{"formula": "La2Pd5Cu2Ag", "sg": "P4/mbm, No. 127", "xc": "r2SCAN", "Im ε_inter at ħω = 3 eV": 15, "Im ε_inter at ħω = 5 eV": 8.7}
{"formula": "CsLa2CuTeS3", "sg": "Cmcm, No. 63", "xc": "r²SCAN+rVV10", "average QTAIM atomic volume of Cs [Å³]": 36.9, "average QTAIM atomic volume of La [Å³]": 21.7, "average QTAIM atomic volume of Cu [Å³]": 14.9, "average QTAIM atomic volume of Te [Å³]": 48.8, "average QTAIM atomic volume of S [Å³]": 30.4}
{"formula": "Sb4SiTe7", "sg": "P-3m1", "xc": "r²SCAN+rVV10", "G [GPa]": 23.2, "elastic modulus (E) [GPa]": 56.7, "Poisson's coefficient ν": 0.22, "ρ_calc [g/cc]": 6.23, "bulk modulus −V(∂P/∂V) [GPa]": 31.7, "universal anisotropy index (5G_V/G_R + K_V/K_R − 6)": 1.4}
{"formula": "LaYPTe", "sg": "R3m, No. 160", "xc": "r²SCAN+rVV10", "mean atomic volume [Å³ per atom]": 28.2}
{"formula": "Sr2RhSb2", "sg": "C2/m", "case": "121Sb Mössbauer spectrum", "xc": "r²SCAN+rVV10", "average isomer shift relative to InSb [mm/s]": 0.91}
{"formula": "CaMn2O4", "sg": "Pnma, No. 62", "xc": "r²SCAN+U", "mean atomic volume [Å³ per atom]": 10.7, "lab value": "CaMn2O4 (Pbcm): volume 10.64 Å³/atom (2 K, diffraction)"}
{"formula": "BaCu2V2O8", "sg": "I-42d, No. 122", "xc": "r²SCAN+U", "largest magnetic moment from the spin density integrated over an atomic sphere [μB]": 0.71, "splitting between spin-up and spin-down bands averaged over the top 1 eV of filled states [eV]": 0.011, "average spin splitting in the lowest 1 eV of unoccupied states [eV]": 0.013, "min E(other magnetic orders) − min E(altermagnetic orders) [meV per magnetic atom]": 0.0}
{"formula": "VRuAu", "sg": "P4/nmm, No. 129", "xc": "r2SCAN", "minimum V–Ru interatomic distance [Å]": 2.47, "shortest Au–Au distance [Å]": 2.89}
{"formula": "Ta2Te", "sg": "P4/nmm, No. 129", "xc": "r²SCAN+rVV10", "CIE L*": 76, "CIE 1976 a* coordinate": 2, "b* coordinate in CIELAB colour space": 5, "chroma (C*_ab)": 5}
{"formula": "TaPd2Pt8", "sg": "C2/m", "xc": "r2SCAN", "average QTAIM atomic volume of Ta [Å³]": 11.2, "average QTAIM atomic volume of Pd [Å³]": 14.3, "average QTAIM atomic volume of Pt [Å³]": 16.2}
{"formula": "Pr7Ni3", "sg": "P63mc, No. 186", "xc": "r2SCAN", "mean atomic volume [Å³ per atom]": 27.7}
{"formula": "HfZr2NiCu2Al3", "sg": "Amm2", "xc": "r2SCAN", "bulk modulus B_0 [GPa]": 140}